DFT results

| Formula | Symmetry | System | measured | Theory | Average volume per atom [Å^3/atom] |
|---|---|---|---|---|---|
| ZrRh2Cu | P4/mmm | - | - | r2SCAN | 14.8 |
| Mg2ScCu3 | P4/mmm | - | - | SG4 | 15.7 |
| chalcopyrite magnesium silicon arsenide | - | under biaxial strain of -3% in the (110) plane | - | PET-OMat-S+D3(BJ) (machine-learned potential) | 22.5 |
| ZnAgVO4 | I-4 | - | - | PET-OMat-S (machine-learned potential) | 15.9 |
| In6NP4As | P3m1 | - | - | LAK | 25.5 |
| PdNi2Sn4 | R-3m | at 4 GPa | - | r2SCAN | 18.4 |
| FeSi-type cobalt monosilicide | - | -1.2% axial strain in the [110] direction | - | PBEsol | 10.5 |
| TaIr2Cu | I4/mmm | under biaxial strain of -0.8% in the (001) plane | - | r2SCAN+SOC | 14.4 |
| SnZrS2Te2 | Cm | - | - | HSE06+D3(BJ) | 26.1 |
| SrPdP | I41md | -1% axial strain in the [100] direction | - | LDA | 20.6 |
| CaMgAg2Zn | F222 | - | - | r2SCAN | 21.5 |
| HfIr2B2 | I4/mmm | - | - | r2SCAN+rVV10 | 12.2 |
| Pb2HgO2Cl2 | C2/m | - | - | PBEsol | 21.6 |
| Ag2SnSeTe2 | Cmc21 | - | - | r2SCAN | 31.6 |
| Pb2Bi2STe4 | R3m | - | - | rVV10 | 35.0 |
| PbZnCd2Se2Te2 | Cm | - | - | HISS | 31.0 |
| In5Al3Sb8 | R3m | - | - | HSEsol+SOC | 31.9 |
| GaB2P2Sb | P3m1 | - | - | r2SCAN | 16.7 |
| Sr2SiF8 | C2/m | - | - | LDA | 13.4 |
| Ga4Al3PAs6 | R3m | -3% uniaxial strain along [0001] | - | HSE06 | 22.2 |
| Ba2YZrO6 | C2/m | - | - | PBEsol | 15.5 |
| BaSrMgWO6 | F-43m | at 5 GPa | - | MS1 | 12.6 |
| RbNaMg2P2 | P4mm | - | - | BEEF-vdW | 25.8 |
| AlAsO4 | Cmcm | - | AlAsO4 (P3121): volume = 13.61 Å³/atom (173 K, diffraction) | HSE06 | 10.6 |